Computed values

crystal	space group	theory	remark	calculated electronic band gap [eV]	measured
monoclinic Sn3S4Se2	Cm	PBE+D3(BJ)	-	0.91	-
Pb2SnSe3	P-3m1	SCAN	doubtful: so small a gap may close between the k-points	0.09	Pb2SnSe3 (alloy, Fm-3m): band gap 0.1 eV (film, doped, 2 K, infrared Landau-level magneto-spectroscopy)
B4 magnesium oxide	-	PBE0@PBE	-	5.79	MgO (rock salt, Fm-3m): band gap 7.83 eV
hexagonal zinc sulphide	-	DFT (PBEsol)	-	2.14	band gap 3.91 eV (2H, 2 K, gap at Gamma)